## scandium zinc nitride (Sc4ZnN3) (space group P6_3/mmc)
DFT (r2SCAN) results
lattice constant a: 3.190 Å
lattice constant c: 24.66 Å

## cadmium gallium tin oxide (CdGa2SnO6) (space group C2/c), In atom occupying a Sn lattice site (In_Sn), 1 in 4
DFT (r2SCAN) results
lattice constant a: 10.84 Å
lattice constant b: 9.240 Å
lattice constant c: 5.956 Å
mean distance from the doped site to its 6 nearest neighbours: 2.173 Å
change in volume per atom: 0.267 %

## lithium niobite (LiNbO2), B atom occupying an O lattice site (B_O), 1 in 16
DFT (r2SCAN) results
lattice constant a: 2.940 Å
lattice constant c: 10.41 Å
mean distance from the doped site to its 6 nearest neighbours: 2.184 Å
change in volume per atom: 2.584 %

## B2 CoAl (space group Pm-3m), Hg atom occupying an Al lattice site (Hg_Al), 1 in 16
DFT-PBEsol results
lattice constant a: 2.844 Å
mean distance from the doped site to its 8 nearest neighbours: 2.539 Å
change in volume per atom: 2.318 %

## MnFe6Pt3Ni4 intermetallic (space group P4mm)
DFT (r2SCAN) results
lattice constant a: 2.676 Å
lattice constant c: 24.64 Å

## MoIrSi (space group Pnma), Ga substituting for Si, 1 in 8
DFT (r2SCAN) results
lattice constant a: 6.292 Å
lattice constant b: 3.819 Å
lattice constant c: 7.111 Å
mean distance from the doped site to its 9 nearest neighbours: 2.584 Å
change in volume per atom: 0.877 %

## vanadium sulfide (V3S4) (space group P6_3/m)
DFT (r2SCAN) results
lattice constant a: 9.090 Å
lattice constant c: 3.233 Å
measured: a = 9.099, c = 3.297 Å (100 K, diffraction)

## Mg2IrZn2 intermetallic (space group C2/c), Au atom occupying a Zn lattice site (Au_Zn), 1 in 12
DFT (r2SCAN) results
lattice constant a: 9.692 Å
lattice constant b: 4.859 Å
lattice constant c: 7.088 Å
mean distance from the doped site to its 12 nearest neighbours: 2.808 Å
change in volume per atom: 0.621 %

## vanadium boride (V3B2) (space group P4/mbm), Ag atom occupying a vanadium lattice site (Ag_V) (6-fold site), 1 in 18
DFT (r2SCAN) results
lattice constant a: 5.717 Å
lattice constant c: 3.043 Å
mean distance from the doped site to its 6 nearest neighbours: 2.369 Å
change in volume per atom: 1.800 %

## Ca2RhIn3 (space group R-3m)
DFT (r2SCAN) results
lattice constant a: 5.913 Å
lattice constant c: 13.83 Å

## chromium nitride (CrN2) (space group P-6m2)
DFT (r2SCAN) results
lattice constant a: 2.707 Å
lattice constant c: 3.678 Å
density: 5.693 g/cm³
mean distance to the nearest neighbour: 1.548 Å
shortest distance between two atoms: 1.347 Å

## yttrium indium selenide (Y4InSe3) (space group I4/mmm), S atom occupying a Se lattice site (S_Se) (site 2 of 2), 1 in 15
DFT (r2SCAN) results
lattice constant a: 5.882 Å
lattice constant c: 11.78 Å
mean distance from the doped site to its 6 nearest neighbours: 2.871 Å
change in volume per atom: -0.505 %

## gallium aluminum antimonide (GaAl7Sb8) (space group Cm)
DFT (r2SCAN) results
lattice constant a: 14.47 Å
lattice constant b: 4.368 Å
lattice constant c: 15.11 Å

## manganese ruthenium zinc phosphide (Mn3Ru3ZnP4) (space group P-6m2), B atom occupying a P lattice site (B_P) (9-fold site), 1 in 12
DFT (r2SCAN) results
lattice constant a: 7.142 Å
lattice constant c: 3.262 Å
mean distance from the doped site to its 9 nearest neighbours: 2.375 Å
change in volume per atom: -1.856 %

## copper titanium chromium sulfide (Cu2Ti3CrS8) (space group R-3m), Sb atom occupying a S lattice site (Sb_S) (next to 1 Cu and 3 Ti), 1 in 16
DFT (r2SCAN) results
remark: not the ground state
lattice constant a: 7.034 Å
lattice constant c: 17.68 Å
mean distance from the doped site to its 4 nearest neighbours: 2.647 Å
change in volume per atom: 2.334 %

## BiGaO3 (space group Pcca), Zr substituting for Bi, 1 in 8
DFT (r2SCAN) results
lattice constant a: 5.475 Å
lattice constant b: 5.038 Å
lattice constant c: 9.986 Å
mean distance from the doped site to its 4 nearest neighbours: 2.108 Å
change in volume per atom: -1.058 %

## Pb2Ti3O8 (space group P-1), Sb substituting for Pb, 1 in 4
hybrid DFT (HSE06) results
lattice constant a: 5.135 Å
lattice constant b: 5.954 Å
lattice constant c: 7.165 Å
mean distance from the doped site to its 3 nearest neighbours: 1.978 Å
change in volume per atom: 1.591 %

## Sc3Cu3SiGe2 (space group P31m)
DFT (r2SCAN) results
lattice constant a: 6.473 Å
lattice constant c: 3.929 Å

## MnNi6Ga intermetallic (space group P4/mmm), Cr atom occupying a Mn lattice site (Cr_Mn), 1 in 4
DFT-PBEsol results
lattice constant a: 3.516 Å
lattice constant c: 6.995 Å
mean distance from the doped site to its 12 nearest neighbours: 2.447 Å
change in volume per atom: -0.366 %

## strontium oxide (SrO2) (space group I4/mmm)
hybrid DFT (HSE06) results
lattice constant a: 3.538 Å
lattice constant c: 6.700 Å
density: 4.738 g/cm³
mean distance to the nearest neighbour: 1.846 Å
mean distance from Sr to its 10 nearest neighbours: 2.609 Å
measured: a = 3.567, c = 6.616 Å (tetragonal CaC2 type), density 4.78 g/cm³ (tetragonal, 298 K)

## tantalum iridium silicide (TaIrSi) (space group Pnma)
DFT (r2SCAN) results
lattice constant a: 6.397 Å
lattice constant b: 3.780 Å
lattice constant c: 7.279 Å
measured: a = 6.381, b = 3.787, c = 7.268 Å (diffraction, on the paper's own axes)

## Hf4C2SbTe (space group P-6m2), Si atom occupying a C lattice site (Si_C), 1 in 8
DFT (r2SCAN) results
lattice constant a: 3.530 Å
lattice constant c: 13.33 Å
mean distance from the doped site to its 6 nearest neighbours: 2.521 Å
change in volume per atom: 2.990 %

## Y2IrNiB2N2 (space group P-4m2)
DFT (r2SCAN) results
lattice constant a: 3.569 Å
lattice constant c: 7.571 Å

## NbWIr3Co3 (space group Amm2), Ru substituting for Ir (site 1 of 2), 1 in 12
DFT (r2SCAN) results
lattice constant a: 4.314 Å
lattice constant b: 5.398 Å
lattice constant c: 9.218 Å
mean distance from the doped site to its 12 nearest neighbours: 2.667 Å
change in volume per atom: -0.190 %